{"compound": "AgInO(AsO4)", "space_group": "C2/m", "method": "r2SCAN+rVV10", "volume per atom [Å³/atom]": 15}
{"compound": "SiTeS", "space_group": "I212121", "method": "r2SCAN+rVV10", "volume per atom [Å³/atom]": 28}
{"compound": "iron(IV) fluoride", "space_group": "P21/c", "method": "r2SCAN", "volume per atom [Å³/atom]": 12}
{"compound": "Li2Se2O7", "space_group": "P-1", "method": "HSE06", "volume per atom [Å³/atom]": 14}
{"compound": "LaCu2Si2", "space_group": "I4/mmm", "method": "r2SCAN", "volume per atom [Å³/atom]": 17}
{"compound": "Ti6Ge", "space_group": "Cmcm", "method": "r2SCAN", "volume per atom [Å³/atom]": 17}
{"compound": "O12Al12F48", "space_group": "P-1", "method": "r2SCAN+rVV10", "volume per atom [Å³/atom]": 12}
{"compound": "WSrBS5", "space_group": "P1", "method": "r2SCAN", "volume per atom [Å³/atom]": 22}
{"compound": "YAl3S6", "space_group": "Pbca", "method": "r2SCAN+rVV10", "volume per atom [Å³/atom]": 20}
{"compound": "Mg4B3H4O6F", "space_group": "P21/c", "method": "r2SCAN+rVV10", "volume per atom [Å³/atom]": 9}
{"compound": "AlCO4", "space_group": "P-1", "method": "r2SCAN+rVV10", "volume per atom [Å³/atom]": 12}
{"compound": "chlorine trifluoride", "space_group": "Cmc21", "method": "rev-vdW-DF2", "volume per atom [Å³/atom]": 15, "measured": "ClF3 (P21/c): volume 16.09 Å³/atom (diffraction)"}
{"compound": "Ti2NiLaCa3N6", "space_group": "I4mm", "method": "r2SCAN", "volume per atom [Å³/atom]": 15}
{"compound": "InTa2N2", "space_group": "P21/c", "method": "r2SCAN", "volume per atom [Å³/atom]": 14}
{"compound": "Sb3Te5", "space_group": "Cm", "method": "r2SCAN+rVV10", "volume per atom [Å³/atom]": 33}
{"compound": "Mn2WO7", "space_group": "Cc", "method": "r2SCAN+U+rVV10", "volume per atom [Å³/atom]": 10}
{"compound": "Pt2CsGe2", "space_group": "Fmmm", "method": "r2SCAN", "volume per atom [Å³/atom]": 26}
{"compound": "Ni2CuSr4LiN4", "space_group": "Fmmm", "method": "r2SCAN", "volume per atom [Å³/atom]": 17}
{"compound": "BeAgLiSiS4", "space_group": "I-4", "method": "r2SCANh", "volume per atom [Å³/atom]": 18}
{"compound": "Ti5HfN4", "space_group": "C2/m", "method": "r2SCAN", "volume per atom [Å³/atom]": 12}
{"compound": "Fe3Nb3C", "space_group": "Fd-3m", "method": "r2SCAN", "volume per atom [Å³/atom]": 14}
{"compound": "MoRuScMgBa4O12", "space_group": "Pmmn", "method": "r2SCAN+U+rVV10", "volume per atom [Å³/atom]": 13}
{"compound": "Rh2OS2", "space_group": "P2/c", "method": "r2SCAN+rVV10", "volume per atom [Å³/atom]": 14}
{"compound": "K6Os3Nb3O24B4", "space_group": "C2/m", "method": "r2SCAN", "volume per atom [Å³/atom]": 13}